Calculated properties

- Co4 Fe1 Mn5 in P4/mmm, tetragonal: WC density of electronic states g(E) within roughly 0.2 eV on either side of the Fermi level 0.926 states/eV per atom, DOS spin polarization near E_F 79.51 %, largest on-site spin moment 2.681 Bohr magnetons
- ordered InP0.875Sb0.125 in P-4m2, tetragonal: r2SCAN formation enthalpy -0.34 eV/atom
- F3 In2 in C2/m, monoclinic: PBEsol calculated minimum direct band gap 1.803 eV
- C2H8Cl2N4Te2Zn in P-1, triclinic: HSE06+D3 calculated minimum direct band gap 3.828 eV
- TiVO4 in Pmc21: MACE-MPA-0 (machine-learned potential) average volume per atom 11.7 A^3/atom
- distorted 1T-niobium ditelluride, +3% biaxial strain in the (010) plane: MACE-MPA-0 (machine-learned potential) elastic strain energy 10.08 meV per atom, direction-averaged in-plane stress σ_ip (positive for tension) 1.697 GPa
- Ta1 Ti1 in P4/nmm, tetragonal, -3% biaxial strain in the (100) plane: EAM (force field) average volume per atom 17.6 A^3/atom
- Ti2IrCo in R-3m: PBEsol+SOC density of electronic states g(E) within roughly 0.4 eV on either side of the Fermi level 0.810 states/eV per atom, largest on-site spin moment 1.143 Bohr magnetons, maximum absolute local orbital moment 0.036 Bohr magnetons
- Mo3 Se5 Te3 Ti1 in Cm, monoclinic: LDA density of electronic states g(E) within roughly 0.4 eV on either side of the Fermi level 0.399 states/eV per atom
- Cd6Se5S in P-62m: PBEsol average volume per atom 22.3 A^3/atom
- B2 strontium sulphide, at 4.5 GPa: HSE06 calculated minimum direct band gap 2.835 eV, hole effective mass (harmonic mean over directions) 0.399 mₑ [experiment: SrS (phase not stated) at ambient pressure: smallest direct gap 4.83 eV (2 K, at X)]
- Cu1 Np1 O1 P1 in P4/nmm, tetragonal, +2.4% uniaxial strain along [001]: PBEsol average volume per atom 14.1 A^3/atom [experiment: unstrained Cu1 Np1 O1 P1 (P4/nmm): volume 14.57 Å³/atom (100 K, diffraction)]
- Al6 Sc1 Y2 Zn6 in Fmmm, orthorhombic: HSE06 calculated band gap E_g 0.00 eV
- Ag2 Cu4 Pt1 in Imm2, orthorhombic, +3.6% uniaxial strain along [100]: PBEsol density of electronic states g(E) within roughly 0.2 eV on either side of the Fermi level 0.309 states/eV per atom, elastic strain energy 4.841 meV per atom, uniaxial stress σ (positive in tension) 2.491 GPa
- Cu1 Mn1 Rb1 Te2 in I-4m2, tetragonal: r2SCAN largest on-site spin moment 4.314 Bohr magnetons
- Ag1 Cu1 Ge1 Hg1 Te4 in C2, monoclinic, C2 order: PET-OMat-S (machine-learned potential) average volume per atom 31.8 A^3/atom
- cobalt oxyfluoride in P41212, tetragonal, spins up-down-up-down: mTASK magnetization M 0.00 Bohr magnetons per atom
- Ni3 Ru1 Y4 in I4/mmm, tetragonal, +1.5% biaxial strain in the (001) plane, other dimensions held: r2SCAN density of electronic states g(E) within roughly 0.4 eV on either side of the Fermi level 0.616 states/eV per atom, elastic strain energy 5.783 meV per atom, direction-averaged in-plane stress σ_ip (positive for tension) 3.162 GPa
- LiNbO3-type zinc metastannate in R3c, rhombohedral: r2SCAN average volume per atom 11.2 A^3/atom
- Ga2 In2 S1 Te5 in Cm, monoclinic, +3% biaxial strain in the (100) plane: PBEsol density of electronic states g(E) within roughly 0.2 eV on either side of the Fermi level 0.069 states/eV per atom, elastic strain energy 9.729 meV per atom, direction-averaged in-plane stress σ_ip (positive for tension) 1.625 GPa
- C2 O6 P2 Te2 in C2/c, monoclinic, at 6 GPa: r²SCAN+D3(BJ) average volume per atom 12.6 A^3/atom
- S2 Sc2 Se1 in Immm, orthorhombic: PBEsol average volume per atom 22.0 A^3/atom
- Al1 As1 Ga1 P1 in P3m1, trigonal, +3% biaxial strain in the (0001) plane, other dimensions held: MS2 calculated minimum direct band gap 1.137 eV
- Mo1 Ru8 in I4/mmm, tetragonal: PET-OMat-S (machine-learned potential) formation enthalpy 0.10 eV/atom
- Au5 Ba1 Mg5 Sr1 in Pmmm, orthorhombic: AM05 density of electronic states g(E) within roughly 0.4 eV on either side of the Fermi level 0.447 states/eV per atom
- stannous oxide in Cmce, orthorhombic, at 6 GPa: mBEEF hole effective mass (harmonic mean over directions) 0.759 mₑ
- C4H12Si in Pnma, orthorhombic, at 6 GPa: DD-r²SCANH calculated minimum direct band gap 9.797 eV
- Mn in Fm-3m, at 10 GPa: MS1 average volume per atom 10.0 A^3/atom [experiment: Mn (I-43m) at ambient pressure: volume 12.21 Å³/atom (298 K, diffraction)]
- YAlCO in R-3m, -2.4% uniaxial strain along [11-20]: r2SCAN hole effective mass (harmonic mean over directions) 0.432 mₑ, elastic strain energy 7.040 meV per atom, uniaxial stress σ (positive in tension) -6.939 GPa
- magnesium boron nitride in P4/mmm, tetragonal, +1% uniaxial strain along [001]: MS1 average volume per atom 10.8 A^3/atom [experiment: unstrained Mg3BN3 (P63/mmc): volume 12.46 Å³/atom (diffraction)]
- ordered Sn0.5Si0.5C3 in Amm2, orthorhombic, +1% uniaxial strain along [010]: rev-vdW-DF2 calculated band gap E_g 0.00 eV
- CdIn4P4S in R3m: PBEsol hole effective mass (harmonic mean over directions) 0.137 mₑ